Simulation summary

We ran r2SCAN+D3(BJ) on a BeP2Sn(110) slab (#122) (3.8 Å slab) and found that its calculated E_gap is 1.3 eV.
When a rock-salt SrTe(110) slab (14.0 Å slab) is calculated with DFT-PBE, the calculated E_gap is 1.5 eV. Experiment gives bulk SrTe (Fm-3m) a smallest direct gap of 3.6 eV (optical spectroscopy).